orthorhombic tridymite (SiO2) (C2221), +1.5% uniaxial strain along [100], other dimensions held by GGA-PBE → computed electronic band gap 5.5 eV [experimental value: unstrained SiO2 (quartz, P3121): band gap = 9.0 eV (approximate)]
rhombohedral lutetium orthoaluminate (#155) by LDA → computed electronic band gap 4.2 eV
tetragonal InGaO₃ (#140) by GGA-PBEsol → computed electronic band gap 0.5 eV [experimental value: InGaO3 (β-Ga2O3 type, C2/m): band gap = 3.3 eV (approximate)]
wurtzite aluminium antimonide, (101̄0) in-plane biaxial strain of +1% by HSE06@PBE → computed electronic band gap 1.5 eV [experimental value: unstrained AlSb (sphalerite, F-43m): band gap = 1.6 eV (298 K)]
orthorhombic Ba₂TiRuO₆ (#38) by PBEsol+U (remark: doubtful) → computed electronic band gap 0.0 eV
NaLuS2 (R-3m), +4.5% uniaxial strain along [1-100], other dimensions held by GGA-PBE → computed electronic band gap 2.5 eV
chalcopyrite CdSnP2 (I-42d) by r²SCAN → computed electronic band gap 0.8 eV [experimental value: band gap = 1.17 eV]
alpha-V2O5 (Pmmn), +1% biaxial strain in the (100) plane by PBE0 → computed electronic band gap 4.2 eV [experimental value: unstrained V2O5 (Pmmn): band gap = 2.3 eV]